DFT results

According to HSEsol, a (1 0 0)-oriented ordered In0.4Ga0.2Al0.4Sb surface in I-4m2, No. 119 (4.5 Å slab) has a calculated smallest direct gap of 1.435 eV.
According to sX-LDA, a (11-20)-oriented SrPdTe surface in P-6m2, No. 187 (9.2 Å slab) has a calculated smallest direct gap of 1.065 eV.
At the HSE06+D3(BJ) level, a sheet of LiZnCl3 in Cmc21, No. 36 (1 monolayer) shows a calculated smallest direct gap of 6.313 eV.
According to rev-vdW-DF2, Ga2TeSe in P63mc has a calculated smallest direct gap of 0.338 eV. Measurements on GaTe0.5Se0.5 (alloy, monoclinic, C2/m) find a band gap of 1.8 eV (nanostructure, photoluminescence).
At the WC level, a (0 1 0)-oriented Al2O3 surface in P21/c, No. 14 (6.0 Å slab) shows a calculated smallest direct gap of 3.801 eV. When bulk Al2O3 (α, R-3c) is measured, the band gap is 8.8 eV (direct).
According to DFT-HSE06, a (11-20)-oriented Ca3N2 surface in P-3m1, No. 164 (9.6 Å slab) has a calculated smallest direct gap of 1.306 eV. Measurements on bulk Ca3N2 (α, anti-bixbyite, Ia-3) find a band gap of 1.55 eV.
According to DFT-HSE06, a (0001)-oriented CaZrO3 surface in R-3, No. 148 (10.1 Å slab) has a calculated smallest direct gap of 4.717 eV.
At the DFT (LDA) level, TiHf2S6 in P-31m, No. 162 shows a calculated smallest direct gap of 0.951 eV.
According to DFT-r2SCAN, Sr2ScO3Cl in P4/nmm has a calculated smallest direct gap of 4.840 eV.
At the DFT-HSE06 level, a (10-10)-oriented Ga3N2P surface in P31m, No. 157 (10.2 Å slab) shows a calculated smallest direct gap of 2.229 eV.
According to DFT-r2SCAN, a (1 1 0)-oriented MgZrN2 surface in I41/amd, No. 141 (7.9 Å slab) has a calculated smallest direct gap of 1.036 eV.
At the SG4 level, a (1 0 0)-oriented Pb3S2Se surface in Immm, No. 71 (8.4 Å slab) shows a calculated smallest direct gap of 1.407 eV.
At the DFT-PBEsol level, a (1 0 0)-oriented zircon-type LuVO4 surface in I41/amd, No. 141 (3.5 Å slab) shows a calculated smallest direct gap of 3.360 eV. Experiment gives bulk LuVO4 (I41/amd) a band gap of 3.8 eV (single crystal).
At the HISS+SOC level, a (1 0 0)-oriented In2TeS4 surface in I4/m, No. 87 (3.6 Å slab) shows a calculated smallest direct gap of 0.663 eV.
At the DFT-PBEsol level, KIn2ClBr2 in I4/mmm, No. 139 shows a calculated smallest direct gap of 1.309 eV.
At the DFT-PBEsol level, a (10-10)-oriented K2HF surface in R-3m, No. 166 (6.7 Å slab) shows a calculated smallest direct gap of 1.791 eV.
At the HSEsol level, Cd4HgS4Te in Imm2 shows a calculated smallest direct gap of 0.977 eV.
At the DFT-PBEsol level, the (001) surface of scheelite LuNbO4 in I41/a (5.4 Å film) shows a calculated smallest direct gap of 4.215 eV.
According to HISS, MgCd2O3 in Cc has a calculated smallest direct gap of 2.807 eV.
According to DFT-PBEsol, a (1 0 0)-oriented ordered Mg0.4Hg0.2Zn0.4Te surface in Imm2, No. 44 (4.4 Å slab) has a calculated smallest direct gap of 2.207 eV.
At the N12-SX level, a (1 0 0)-oriented NaBaAgSnSe4 surface in I-4, No. 82 (3.7 Å slab) shows a calculated smallest direct gap of 2.861 eV.
At the DFT-r2SCAN level, LaCoN3 in P-1 shows a calculated smallest direct gap of 0.609 eV.
According to DFT-HSE06, a (0 0 1)-oriented ordered LiTe0.5S1.5 surface in P21/c, No. 14 (11.5 Å slab) has a calculated smallest direct gap of 1.803 eV. In experiments on bulk LiTe0.5S1.5 (P21/c), the band gap is 1.95 eV (powder, diffuse reflectance).
According to r²SCAN+rVV10, a (0 1 0)-oriented PbTiO3 surface in C2/m, No. 12 (7.6 Å slab) has a calculated smallest direct gap of 2.793 eV.
According to HISS, rhombohedral ScCuO2 has a calculated smallest direct gap of 4.372 eV. In the lab, it shows an optical gap of 3.88 eV (3-layer polytype, powder, UV-vis absorption spectra).
According to HISS, YAgSSe in R-3m, No. 166 has a calculated smallest direct gap of 2.906 eV and a hole conductivity effective mass (directional harmonic mean) of 1.056 m_0.
According to DFT-HSE06, a (1 0 0)-oriented Pb3SnSe4 surface in I4/mmm, No. 139 (9.1 Å slab) has a calculated smallest direct gap of 0.858 eV.
According to N12, a sheet of Sn4PtS10 in C2/m, No. 12 (2-layer stack) has a calculated smallest direct gap of 1.617 eV.
At the r²SCAN+SOC level, Sr2NbN3 in C2/c, No. 15 shows a calculated smallest direct gap of 2.805 eV.
At the HSE06+D3 level, ZrTeSe4 in P2/m, No. 10 shows a calculated smallest direct gap of 1.262 eV.
At the rVV10 level, a sheet of CoI3 in C2/m, No. 12 (3-layer stack) shows a calculated smallest direct gap of 0.628 eV.
At the DFT-HSE06 level, RhNbO4 in I41md, No. 109 shows a calculated smallest direct gap of 2.547 eV.